First-principles data

Crystal  Space group  Case  experimental value  Method  Remark  Result
BCLuRe2  Cmcm  compare: mixture  -  RPBE  -  RPBE equilibrium volume 13.50 Å3/atom; energy of formation E_f at the RPBE level -0.351 eV per atom
LiSb2Te3Th4  R-3m  compare: mixture  -  RPBE  -  RPBE equilibrium volume 32.13 Å3/atom; energy of formation E_f at the RPBE level -1.002 eV per atom
InLaNi  P-62m  compare: structure  -  RPBE  -  RPBE equilibrium volume 23.49 Å3/atom; energy of formation E_f at the RPBE level -0.462 eV per atom
BaIrPaRh  Pmmn  compare: elements  -  RPBE  -  RPBE equilibrium volume 28.47 Å3/atom; energy of formation E_f at the RPBE level -0.629 eV per atom
C2Sn2Zr3  P-3m1  compare: mixture  -  RPBE  -  RPBE equilibrium volume 18.35 Å3/atom; energy of formation E_f at the RPBE level -0.655 eV per atom
As7Re3  Im-3m  compare: mixture  volume 16.54 Å³/atom (diffraction), formation enthalpy -95.395 kJ/mol (single crystal, 298.15 K)  RPBE  -  RPBE equilibrium volume 17.59 Å3/atom; energy of formation E_f at the RPBE level 0.021 eV per atom
Na4BaO3  R-3  compare: mixture  -  RPBE  -  RPBE equilibrium volume 17.42 Å3/atom; energy of formation E_f at the RPBE level -1.362 eV per atom
NbSiY  P4/nmm  compare: mixture  -  RPBE  -  RPBE equilibrium volume 21.28 Å3/atom; energy of formation E_f at the RPBE level -0.644 eV per atom; highest RPBE on-site magnetic moment 0.21 μB
Bi4K3Te8  P-3m1  compare: mixture  -  RPBE  -  RPBE equilibrium volume 39.37 Å3/atom; energy of formation E_f at the RPBE level -0.488 eV per atom
tantalum(V) nitride  Cmcm  compare: mixture  volume 12.82 Å³/atom (diffraction), formation enthalpy -1.101 eV/atom (powder, high-temperature oxide melt drop solution calorimetry)  RPBE  -  RPBE equilibrium volume 13.19 Å3/atom; energy of formation E_f at the RPBE level -0.891 eV per atom
B5Os4  P63/mmc  compare: mixture  -  RPBE  -  RPBE equilibrium volume 10.12 Å3/atom; energy of formation E_f at the RPBE level -0.247 eV per atom
Au3P2  R-3m  compare: mixture  -  RPBE  -  RPBE equilibrium volume 20.56 Å3/atom; energy of formation E_f at the RPBE level -0.107 eV per atom
TiGeSe  P4/nmm  compare: mixture  -  RPBE  -  RPBE equilibrium volume 17.77 Å3/atom; energy of formation E_f at the RPBE level -0.689 eV per atom
MoNaO6P  Fddd  compare: structure  MoNaO6P (P21/c): volume 12.76 Å³/atom (diffraction)  RPBE  -  RPBE equilibrium volume 15.66 Å3/atom; energy of formation E_f at the RPBE level -1.966 eV per atom
BaNiSn3  I4mm  compare: mixture  -  RPBE  -  RPBE equilibrium volume 27.10 Å3/atom; energy of formation E_f at the RPBE level -0.433 eV per atom
CuPt  Pm-3m  compare: structure  -  RPBE  -  RPBE equilibrium volume 14.14 Å3/atom; energy of formation E_f at the RPBE level -0.099 eV per atom
Bi2Pd  I4/mmm  compare: structure  volume 24.46 Å³/atom (diffraction)  RPBE  -  RPBE equilibrium volume 26.31 Å3/atom; energy of formation E_f at the RPBE level -0.196 eV per atom
Er5Pt3  P63/mcm  compare: mixture  -  RPBE  4f levels left out  RPBE equilibrium volume 24.03 Å3/atom; energy of formation E_f at the RPBE level -1.022 eV per atom